Formula & Symmetry & expt. & Method & V/N [Å3/atom] \\
\hline
SrLa3Li2 & P4/mmm & - & PET-OMat-S (machine-learned potential) & 34.4 \\
CaMgIn & P4/nmm & - & r²SCAN & 27.9 \\
Ag2HgGeO2Te2 & C2 & - & GGA-PBEsol & 21.1 \\
Sn2GeSiO8 & Imm2 & - & MACE-MPA-0+D3(BJ) (machine-learned potential) & 10.5 \\
hexagonal delafossite YCuO2 & - & - & GGA-PBEsol & 15.0 \\
SrB2C2 & I4/mcm & - & r²SCAN & 11.9 \\
SrZnO2 & R-3m & SrZnO2 (Pnma): volume 13.90 Å³/atom (diffraction) & GGA-PBEsol & 18.6 \\
Co8 Cu1 & I4/mmm & - & r²SCAN & 10.9 \\
Ga2 In1 P3 & C2 & - & r²SCAN & 22.0 \\
Mg2 Si1 Zn1 & Amm2 & - & GGA-PBEsol & 18.5 \\
Ba1 Bi2 Sr1 Zn1 & Cmc21 & - & r²SCAN & 35.8 \\
Ga1 Mg2 Rh3 & P4/mmm & - & PET-MAD-S 1.6 (machine-learned potential) & 14.2 \\
As3 Bi1 Pd4 & Imm2 & - & r²SCAN & 18.5 \\
Cd3 Hg2 S4 Se1 & Imm2 & - & HSE & 26.4 \\
Ag1 Au1 Cu4 Y6 & I4/mmm & - & PET-MAD-S 1.6 (machine-learned potential) & 21.7 \\
As1 Mn1 O8 Y2 & I-4m2 & - & GGA-PBEsol & 13.0 \\
Cs2NbSeCl5 & I4mm & - & r²SCAN & 32.1 \\
Ba1 Hf1 Se4 Sr1 & Pm & - & GGA-PBEsol & 30.8 \\
Ag6 Mg5 Pb1 & C2/m & - & GGA-PBEsol & 18.5 \\
Cu1 Te3 Ti1 Tl1 & P21/m & - & PET-OMat-S (machine-learned potential) & 28.2 \\
FeNi2 & P-62m & - & EAM (force field) & 10.9 \\
Ba1 Er2 Ni1 O5 & Immm & volume 13.54 Å³/atom (diffraction) & r²SCAN & 13.5 \\
Hf1 O4 V1 & Pmmm & - & MACE-MPA-0 (machine-learned potential) & 11.6 \\
Ge2 Mg1 P4 Zn1 & I-4 & - & PET-OMat-S (machine-learned potential) & 21.5 \\
H1 O1 Se1 Y1 & P21/m & - & SevenNet-0 (machine-learned potential) & 16.9 \\
Mo2 S5 Se5 W3 & Cm & - & rVV10 & 20.0 \\
As1 O12 Sb3 Sc4 & R3m & - & MACE-MPA-0+D3(BJ) (machine-learned potential) & 14.9 \\
SrPb2Te2Se & C2/m & - & MACE-MPA-0 (machine-learned potential) & 34.5 \\
Ge1 Hg1 Sb2 & I-42d & - & MACE-MPA-0 (machine-learned potential) & 32.9 \\
Br6 Ca1 Sn2 & C2/m & - & rVV10 & 33.6 \\
Pd2 Sn3 & P63/mmc & - & GGA-PBEsol & 21.1 \\
Cd1 Te2 Zn1 & P3m1 & - & LDA & 30.5 \\